Compound; Space group; System; Method; Remark; Energy of formation [eV per atom]; experiment
LiAlW2O8 (lithium aluminum tungsten oxide); P-3m1; -; DFT (LDA); doubtful: it includes the strain energy of another functional's geometry; -2.61; -
CdZr3S (cadmium zirconium sulfide); Cmcm; -; DFT-r2SCAN; -; -0.82; -
9R perovskite BaSiO3; -; -; DFT-r2SCAN; -; -2.99; BaSiO3 (orthorhombic, P212121): formation enthalpy -1608 kJ/mol, or -3.333 eV/atom
Ag-Au-In compound Ag2AuIn; P4/mmm; -; SCAN+rVV10; -; -0.14; -
Sn2S2SeTe; P2_1/m; -; DFT-PBEsol; -; -0.31; -
In3Ga2P2As3; Cm; -; DFT-PBEsol; -; -0.24; -
Ga3As2Sb; P31m; -; DFT-PBEsol; -; -0.22; -
PbGe3SSe3; Cm; -; BLYP; doubtful: it includes the strain energy of another functional's geometry; -0.23; -
Fr-Cu-Ag-Bi compound Fr3CuAg2Bi2; P-1; 33% unlike-species pairs, P-1 ordering; PET-MAD-S 1.6 (machine-learned potential); -; -0.22; -
VRu2TiN4; P3m1; -; TM; doubtful: it includes the strain energy of another functional's geometry; -0.39; -
SrMg2Nb2O8 (strontium magnesium niobium oxide); R3m; -; r²SCAN-L; -; -2.72; -
PbTiAs2O8; C2/m; -; MACE-MPA-0 (machine-learned potential); -; -1.86; -
PbLa2Se3; P-3m1; -; vdW-DF3-opt2; -; -1.49; -
Hg-Cu compound HgCu5; P-62m; -; RPA@r²SCAN; -; 0.05; -
Hg4STe3; P-43m; -; DFT-r2SCAN; doubtful; -0.17; -
Mn-Ni compound Mn5Ni; P-62m; -; TPSS; doubtful: it includes the strain energy of another functional's geometry; 0.01; -
In3Ga5As8 (indium gallium arsenide); R3m; 12% unlike-species pairs, R3m ordering; mBEEF; doubtful: it includes the strain energy of another functional's geometry; -0.36; -
In3Se2S; Immm; -; DFT-PBEsol; -; -0.44; -
SrH2; P63/mmc; -; DFT-HSE06; -; -0.55; SrH2 (Pnma): formation enthalpy -180.3 kJ/mol, or -0.6229 eV/atom (298 K, standard enthalpy quoted from the National Bureau of Standards tables)
Co4CuIn5; P4/mmm; -; PET-OMat-S (machine-learned potential); -; 0.13; -
V3IrN (vanadium iridium nitride); Pm-3m; -; DFT-r2SCAN; -; -0.84; -
Pb3Sn2BeTe6 (lead tin beryllium telluride); C2/m; -; DFT-r2SCAN; -; -0.28; -
C2H4N2Se2; P2_1/c; -; vdW-DF-cx; doubtful: it includes the strain energy of another functional's geometry; 0.12; -
Y-Ag-Al compound YAgAl; P-6m2; -; DFT (LDA); doubtful: it includes the strain energy of another functional's geometry; -0.47; -